DFT results

Ti3Co2Ir3 in P-62m | HSE06 (remark: without LO-TO splitting) | highest Γ-point phonon frequency 292 cm-1
CoPdCu2N in P4/mmm, under biaxial strain of -4.5% in the (001) plane | r2SCAN (remark: doubtful; without LO-TO splitting) | highest Γ-point phonon frequency 717 cm-1
ZrS2 in P21/m | r2SCAN (remark: without LO-TO splitting) | highest Γ-point phonon frequency 352 cm-1; vs experimental value: ZrS2 (P-3m1): highest zone-centre phonon 335 cm⁻¹ (Raman at room temperature)
Cd2HfO4 in C2/m, under biaxial strain of +2.25% in the (001) plane | HSE06 (remark: without LO-TO splitting) | highest Γ-point phonon frequency 694 cm-1
MgCu2GeSe3Te in Cm | r2SCAN (remark: without LO-TO splitting) | highest Γ-point phonon frequency 285 cm-1
rhombohedral BaTiO3 in R3m, +0.8% biaxial strain in the (0001) plane | r2SCAN (remark: without LO-TO splitting) | highest Γ-point phonon frequency 539 cm-1; vs experimental value: unstrained BaTiO3 (R3m): highest zone-centre phonon 522 cm⁻¹ (single crystal, Raman scattering)
GaVO4 in Cmcm | r2SCAN (remark: without LO-TO splitting) | highest Γ-point phonon frequency 971 cm-1
PtPdNi4 in F-43m | HSE06 (remark: doubtful: the run may have ended in a false, metastable or unconverged electronic or spin state; without LO-TO splitting) | highest Γ-point phonon frequency 414 cm-1
Ir4Cd4AlB in C2/m | PBEsol (remark: without LO-TO splitting) | highest Γ-point phonon frequency 705 cm-1
ScIrRh6 in Fm-3m | PET-MAD-S 1.6 (machine-learned potential) (remark: without LO-TO splitting) | highest Γ-point phonon frequency 261 cm-1
Ca2SF2 in P-3m1, +1.5% shear, axes [0001] and [1-100] | HSE06 (remark: without LO-TO splitting) | highest Γ-point phonon frequency 331 cm-1
NiCoO2 in R-3m | HSE06 (remark: doubtful: a missing or small moment may come from starting with too little spin, or none; without LO-TO splitting) | highest Γ-point phonon frequency 787 cm-1
chalcopyrite CdGeP2 in I-42d, -0.5% uniaxial strain along [001] | PBEsol (remark: without LO-TO splitting) | highest Γ-point phonon frequency 379 cm-1
FrCuS in Cmcm | PBEsol (remark: without LO-TO splitting) | highest Γ-point phonon frequency 429 cm-1
C49 TiSi2 in Cmcm | PET-OMat-S (machine-learned potential) (remark: without LO-TO splitting) | highest Γ-point phonon frequency 448 cm-1
ScCo3B in Pm-3m | r2SCAN (remark: without LO-TO splitting) | highest Γ-point phonon frequency 685 cm-1
LiSn2I5 in C2, under uniaxial strain of -1% in the [100] direction | PBEsol (remark: without LO-TO splitting) | highest Γ-point phonon frequency 228 cm-1
wolframite-type GaTaO4 in P2/c, under biaxial strain of -1.2% in the (001) plane | B3LYP (remark: without LO-TO splitting) | highest Γ-point phonon frequency 848 cm-1
NbPd4 in I4/m | PBEsol (remark: without LO-TO splitting) | highest Γ-point phonon frequency 202 cm-1
Be4Se3S in Amm2 | r2SCAN+D3(BJ) (remark: without LO-TO splitting) | highest Γ-point phonon frequency 589 cm-1
Al3NAs2 in P3m1 | LDA (remark: without LO-TO splitting) | highest Γ-point phonon frequency 670 cm-1
TaMo5 in P2/m, under uniaxial strain of +1% in the [100] direction | PBEsol (remark: doubtful: it relaxed to a cell whose proportions differ from the given one's by over 8%; without LO-TO splitting) | highest Γ-point phonon frequency 271 cm-1
Sc2CrAuC in P4/mmm, at p = 4 GPa | PBEsol (remark: without LO-TO splitting) | highest Γ-point phonon frequency 725 cm-1
CdMgPt2Al in I-4m2 | HSE06 (remark: without LO-TO splitting) | highest Γ-point phonon frequency 394 cm-1